DFT results

We ran GGA-PBEsol on C8 Pb1 Si7 in #6 (remark: without LO-TO splitting) and found that its ω_max(Γ) is 928 cm⁻¹.
We ran rev-vdW-DF2 on Cr1 Se4 W1 in #187 (remark: without LO-TO splitting) and found that its ω_max(Γ) is 386 cm⁻¹.
When InCuSc2O4 in P-6m2 is calculated with GGA-PBEsol (remark: without LO-TO splitting), the ω_max(Γ) is 711 cm⁻¹.
When Al1 Cu1 in #221 is calculated with GGA-PBE (remark: without LO-TO splitting), the ω_max(Γ) is 240 cm⁻¹.
We ran GGA-PBEsol on a sheet of Mo1 Se2 (on the lattice of MoS2) (remark: without LO-TO splitting) and found that its ω_max(Γ) is 364 cm⁻¹.
We ran PBE+D4 on In1 P2 Tl1 in #160 (remark: without LO-TO splitting) and found that its ω_max(Γ) is 313 cm⁻¹.
When L12 Ni3Fe in Pm-3m is calculated with MACE-MPA-0 (machine-learned potential) (remark: without LO-TO splitting), the ω_max(Γ) is 268 cm⁻¹.
When Al1 Sb1 in #216 is calculated with PBE+D3(BJ) (remark: without LO-TO splitting), the ω_max(Γ) is 317 cm⁻¹. As measured, Al1 Sb1 (F-43m) has a highest zone-centre phonon of 319 cm⁻¹ (infrared reststrahlen reflectivity).
When Co1 Ni1 Ru2 Si4 in #6 is calculated with MACE-MPA-0 (machine-learned potential) (remark: without LO-TO splitting), the ω_max(Γ) is 383 cm⁻¹.
We ran PET-OMat-S (machine-learned potential) on Al1 Li2 P1 Te1 in #123 (on the lattice of Li2GaPTe) (remark: without LO-TO splitting) and found that its ω_max(Γ) is 399 cm⁻¹.
When CdHgAsI in R3m is calculated with PET-MAD-S 1.6 (machine-learned potential) (remark: without LO-TO splitting), the ω_max(Γ) is 206 cm⁻¹.
We ran GGA-PBE on In2 Pt1 in #225 (remark: without LO-TO splitting) and found that its ω_max(Γ) is 130 cm⁻¹.
When ordered In0.5Ga0.5Te in #166 is calculated with GGA-PBEsol (remark: without LO-TO splitting), the ω_max(Γ) is 138 cm⁻¹.
When Au1 Na1 Te1 in #194 (+0.5% uniaxial strain along [0001]) is calculated with MACE-MPA-0 (machine-learned potential) (remark: without LO-TO splitting), the ω_max(Γ) is 142 cm⁻¹.
We ran PET-MAD-S 1.6 (machine-learned potential) on Mg1 Se4 Sn1 Zn1 in #82 (remark: without LO-TO splitting) and found that its ω_max(Γ) is 281 cm⁻¹.
We ran GGA-PBE on Ir1 Ni1 Ru2 in #156 (remark: without LO-TO splitting) and found that its ω_max(Γ) is 262 cm⁻¹.
We ran GGA-PBE on Al1 As1 In1 N1 in #25 (remark: without LO-TO splitting) and found that its ω_max(Γ) is 694 cm⁻¹.
We ran GGA-PBE on C1 Hf1 Si1 Sn1 in #25 (remark: without LO-TO splitting) and found that its ω_max(Γ) is 799 cm⁻¹.
We ran CHGNet 0.3.0+D3(BJ) (machine-learned potential) on 1T-HfSe2 in #164 (remark: without LO-TO splitting) and found that its ω_max(Γ) is 214 cm⁻¹.
When zinc-blende CdTe in #216 is calculated with PW91 (remark: without LO-TO splitting), the ω_max(Γ) is 131 cm⁻¹. Experiment gives CdTe (F-43m) a highest zone-centre phonon of 141 cm⁻¹ (Raman scattering).
We ran GGA-PBEsol on wurtzite CdS in P63mc (remark: without LO-TO splitting) and found that its ω_max(Γ) is 296 cm⁻¹. In the lab, CdS (F-43m) shows a highest zone-centre phonon of 246 cm⁻¹ (film, 4.1 nm, 100 K, in situ resonant Raman).
When Cu1 Hg1 Mg1 in #74 is calculated with PET-MAD-S 1.6 (machine-learned potential) (remark: without LO-TO splitting), the ω_max(Γ) is 253 cm⁻¹.
When ordered In0.5Ga0.5P in #156 (+1.8% shear strain between [1-100] and [11-20]) is calculated with GFN1-xTB (tight binding) (remark: without LO-TO splitting), the ω_max(Γ) is 341 cm⁻¹. When unstrained In0.5Ga0.5P (alloy, F-43m) is measured, the highest zone-centre phonon is 372 cm⁻¹ (infrared transmission).
When Ge1 Mg2 O6 Sn1 in #146 is calculated with rigid-ion Morse (force field) (remark: without LO-TO splitting), the ω_max(Γ) is 805 cm⁻¹.
We ran DFT-LDA on Al3 As1 P2 in #44 (remark: without LO-TO splitting) and found that its ω_max(Γ) is 437 cm⁻¹.
When Mg2Cd2S3Se in Cmmm is calculated with PET-OMAD-S (machine-learned potential) (remark: without LO-TO splitting), the ω_max(Γ) is 288 cm⁻¹.
We ran DFT-LDA on SrSe in Fm-3m (remark: without LO-TO splitting) and found that its ω_max(Γ) is 144 cm⁻¹. Measurements on it find a zone-centre TO phonon of 141 cm⁻¹.
When Ba2 S3 Zn1 in #174 is calculated with SevenNet-0 (machine-learned potential) (remark: without LO-TO splitting), the ω_max(Γ) is 302 cm⁻¹.
When Th2PtAu3 in P-6m2 is calculated with MACE-MPA-0 (machine-learned potential) (remark: without LO-TO splitting), the ω_max(Γ) is 139 cm⁻¹.
We ran GGA-PBEsol on La4 O9 Y2 in #146 (-0.5% biaxial strain in the (0001) plane) (remark: without LO-TO splitting) and found that its ω_max(Γ) is 548 cm⁻¹.
We ran GGA-PBE on NaGe2N3 in Cmc21 (remark: without LO-TO splitting) and found that its ω_max(Γ) is 866 cm⁻¹.
We ran SevenNet-l3i5 (machine-learned potential) on a sheet of Au1 Br1 (remark: doubtful: it relaxed to a cell whose proportions differ from the given one's by over 8%; without LO-TO splitting) and found that its ω_max(Γ) is 218 cm⁻¹.